Calculated properties

Q: What does PET-MAD-S 1.6 (machine-learned potential) give for trigonal PtAg2F6 [P-3m1, No. 164] (remark: doubtful: the cell is unstable against strain in DFT)?
A: The bulk modulus is 61 GPa.

Task: estimate the BEEF-vdW result for tetragonal TiHfN [P4/nmm, No. 129].
Answer: bulk modulus 187 GPa

Q: What does MACE-MPA-0 (machine-learned potential) give for monoclinic CrVZr4N6 [C2/m, No. 12]?
A: The bulk modulus is 235 GPa.

Task: estimate the DFT-r2SCAN result for rhombohedral Zr6CSb [R-3, No. 148].
Answer: bulk modulus 112 GPa

Task: estimate the PET-OMAD-S (machine-learned potential) result for tetragonal Ta7BaO9 [P4/mmm, No. 123].
Answer: bulk modulus 224 GPa

Task: estimate the DFT-HSE06 result for orthorhombic CoSc2As [Amm2, No. 38].
Answer: bulk modulus 113 GPa

Task: estimate the PET-OMat-S (machine-learned potential) result for tetragonal Zn3Rh12Cr [P4/mmm, No. 123].
Answer: bulk modulus 202 GPa

Task: estimate the PET-OMAD-S (machine-learned potential) result for orthorhombic Pt6GeSi2 [Cmcm, No. 63].
Answer: bulk modulus 209 GPa

Q: What does PET-OMat-S (machine-learned potential) give for tetragonal Pd6MnCr [P4/mmm, No. 123]?
A: The bulk modulus is 128 GPa.

Q: What does DFT-r2SCAN give for SrCaMgH6 [P3m1]?
A: The bulk modulus is 50 GPa.

Q: What does SevenNet-l3i5 (machine-learned potential) give for monoclinic In2Ni4Au3 [C2/m, No. 12]?
A: The bulk modulus is 150 GPa.

Task: estimate the r2SCAN+D3(BJ) result for orthorhombic ReTiV2S8 [Pmm2, No. 25].
Answer: bulk modulus 56 GPa

Q: What does MACE-MPA-0 (machine-learned potential) give for monoclinic La4PTe2O [P2/m, No. 10]?
A: The bulk modulus is 64 GPa.

Task: estimate the DFT-PBEsol result for hexagonal BiCuCa [P63mc, No. 186].
Answer: bulk modulus 54 GPa

Q: What does PET-MAD-S 1.6 (machine-learned potential) give for orthorhombic Ag2SiTe3 [Imm2, No. 44]?
A: The bulk modulus is 45 GPa.

Task: estimate the PET-OMat-S (machine-learned potential) result for orthorhombic Rh2MnTi [Pmmm, No. 47].
Answer: bulk modulus 148 GPa

Task: estimate the PET-OMat-S (machine-learned potential) result for cubic NiNb7 [Im-3m, No. 229] (lattice parameters set to V7Ni values).
Answer: bulk modulus 529 GPa

Task: estimate the DFT-HSE06 result for Mn4AgC2As [P-6m2] (remark: doubtful).
Answer: bulk modulus 65 GPa

Q: What does DFT-PBEsol give for CaRh2Sn7 [I4/mmm]?
A: The bulk modulus is 78 GPa.

Q: What does PET-OMat-S (machine-learned potential) give for tetragonal Ru5Ti3 [P4/mmm, No. 123]?
A: The bulk modulus is 214 GPa.

Task: estimate the MACE-MPA-0 (machine-learned potential) result for cubic NpCs2Br6 [Fm-3m, No. 225] (remark: not the ground state).
Answer: bulk modulus 10 GPa

Task: estimate the PET-OMat-S (machine-learned potential) result for RuIr3 [Pm-3m].
Answer: bulk modulus 326 GPa
Experiment gives Ir0.75Ru0.25 (alloy, Fm-3m) a bulk modulus of 332 GPa (X-ray diffraction in a diamond anvil cell).

Task: estimate the MACE-MPA-0 (machine-learned potential) result for rhombohedral CuNi2Co2 [R3m, No. 160].
Answer: bulk modulus 188 GPa

Task: estimate the DFT-r2SCAN result for Li2MgY3S6 [C2/m].
Answer: bulk modulus 64 GPa

Task: estimate the PET-MAD-S 1.6 (machine-learned potential) result for hexagonal PbTe [P63/mmc, No. 194].
Answer: bulk modulus 39 GPa
Measurements on PbTe (Fm-3m) find a bulk modulus of 40.1 GPa.

Q: What does MACE-MPA-0 (machine-learned potential) give for orthorhombic FeAl5V2 [Cmmm, No. 65]?
A: The bulk modulus is 117 GPa.

Task: estimate the MACE-MPA-0 (machine-learned potential) result for Ta3CaN [Cmcm].
Answer: bulk modulus 129 GPa

Task: estimate the MACE-MPA-0 (machine-learned potential) result for rhombohedral USrMg2O6 [R-3, No. 148].
Answer: bulk modulus 112 GPa

Task: estimate the PET-OMAD-S (machine-learned potential) result for BaMgTe2 [P4/mmm].
Answer: bulk modulus 39 GPa

Q: What does PET-MAD-S 1.6 (machine-learned potential) give for trigonal LiRbSiF6 [P312, No. 149]?
A: The bulk modulus is 34 GPa.

Q: What does MACE-MPA-0 (machine-learned potential) give for monoclinic TaLuN2O [P21/c, No. 14]?
A: The bulk modulus is 180 GPa.

Task: estimate the SevenNet-l3i5 (machine-learned potential) result for rhombohedral Hf4C3 [R-3m, No. 166].
Answer: bulk modulus 209 GPa